First-principles data

r2SCAN meta-GGA predicts that Ba2Zn4InGe3 in P-4m2, #115 has a formation energy of -0.43 eV per atom.
r2SCAN meta-GGA predicts that Y2Pt3InGa4 in P-4m2 has a formation energy of -0.91 eV per atom.
r²SCAN+rVV10 gives Ca2GaBi2 in Cmc2_1, #36 a formation energy of -0.69 eV per atom.
r2SCAN meta-GGA predicts that Cs3Ag2YF9 in P-3m1 has a formation energy of -2.83 eV per atom.
r2SCAN meta-GGA gives Ca5Mg3 in I4/mcm, #140 a formation energy of -0.02 eV per atom.
r2SCAN meta-GGA predicts that Dy3Pd2Ga9 in Immm, #71 has a formation energy of -0.72 eV per atom.
r²SCAN+rVV10 predicts that CaMg5Cl12 in C2/m, #12 has a formation energy of -2.31 eV per atom.
r2SCAN meta-GGA predicts that Hf2TiNi3 in Pmmn, #59 has a formation energy of -0.45 eV per atom.
r2SCAN meta-GGA gives SrMnGa2Ge in P4/mmm, #123 a formation energy of -0.30 eV per atom.
r²SCAN+rVV10 gives Cs2HgZn2Cl6 in P-1, #2 a formation energy of -1.61 eV per atom.
r2SCAN meta-GGA gives Mg4Ag5Bi in P4/mmm a formation energy of -0.12 eV per atom.
r2SCAN meta-GGA predicts that YAgSn2S4 in P2/m, #10 has a formation energy of -0.91 eV per atom.
r2SCAN meta-GGA predicts that La3AcCu2O8 in P4mm, #99 has a formation energy of -2.85 eV per atom.
r²SCAN+U+rVV10 predicts that lepidocrocite (ferric oxyhydroxide) in Cmc2_1, #36 has a formation energy of -1.46 eV per atom. In the lab, FeO(OH) (Cmc21) shows a formation enthalpy of -549.6 kJ/mol (at 298 K, by acid-solution calorimetry).
r2SCAN meta-GGA gives ScRuRhAl in Pmmm, #47 a formation energy of -0.91 eV per atom.
r²SCAN+rVV10 predicts that Sc3Te3Se in I4_132, #214 has a formation energy of -1.55 eV per atom.
r2SCAN meta-GGA predicts that Ta2Nb2Mo3 in R-3m has a formation energy of -0.07 eV per atom.
r2SCAN meta-GGA predicts that HfH2Se in R3m has a formation energy of -0.87 eV per atom.
r2SCAN meta-GGA predicts that beta-calcium metaphosphate has a formation energy of -2.72 eV per atom. Measurements on CaP2O6 (amorphous) find a formation enthalpy of -587 kcal/mol (298 K).
r2SCAN meta-GGA gives ScIrCuIn in F-43m, #216 a formation energy of -0.51 eV per atom.
r2SCAN meta-GGA predicts that YCd3 in Cmcm, #63 has a formation energy of -0.33 eV per atom.
r²SCAN+rVV10 predicts that Rb3Pr2HoTe6 in C2/m has a formation energy of -1.66 eV per atom.
r2SCAN meta-GGA predicts that Ni6Cu5Ga in Immm, #71 has a formation energy of -0.03 eV per atom.
r²SCAN+rVV10 predicts that C16H8N4 in P2_1/c, #14 has a formation energy of 0.16 eV per atom.